- Ge5Si in #44, +0.5% biaxial strain in the (001) plane: GFN1-xTB (tight binding) (remark: without LO-TO splitting) top zone-centre optical mode 308 cm-1
- CuGaO2 in R3m, +2.4% biaxial strain in the (10-10) plane: DFT (LDA) volume 11.7 Å³ per atom; vs experimental value: unstrained CuGaO2 (R-3m): volume = 11.32 Å³/atom (diffraction)
- Bi3SbTe6, sheet, +1% uniaxial strain along a shortest lattice vector: DFT-PBEsol strain energy per atom 0.473 meV/atom, uniaxial stress (tension positive) 0.527 N/m
- MnFePtCo in #99, -1.2% biaxial strain in the (100) plane: PET-OMat-S (machine-learned potential) volume 13.1 Å³ per atom
- WMoCo6 in P-6m2, +1.6% biaxial strain in the (11-20) plane: DFT-PBE strain component in the direction normal to (11-20) -1.043 %
- CsCl-type MgAg: DFT-r2SCAN (remark: without LO-TO splitting) top zone-centre optical mode 208 cm-1
- K4TiSe4 in P-43m: DFT-PBE m_h* (harmonic average over directions) 3.100 m_e
- β-lithium beryllium silicate: HSE06@PBE calculated smallest direct gap 8.209 eV
- TaO2 (tantalum(IV) oxide) in #194: r2SCAN+D3(BJ)-ATM volume 12.4 Å³ per atom; vs experimental value: TaO2 (I41/a): volume = 11.31 Å³/atom (diffraction)
- YScGaN3 in Imm2, at 15 GPa: DFT-PBEsol lattice parameter a 3.130 angstrom, b 4.546 angstrom, c-axis length 9.284 angstrom, volumetric mass density 6.175 g/cm^3, mean nearest-neighbor separation 2.150 angstrom, min. Sc–1NN distance 2.137 angstrom
- SrCaNb2O6 in P4/mmm: SevenNet-l3i5 (machine-learned potential) lowest ω_opt(Γ) (< 0 if imaginary) -140.0 cm-1
- Al5As4Sb in #160, +1.6% uniaxial strain along [0001], other dimensions held: DFT-PBEsol m_h* (harmonic average over directions) 0.258 m_e, strain energy per atom 2.440 meV/atom, σ (uniaxial, tension positive) 2.063 GPa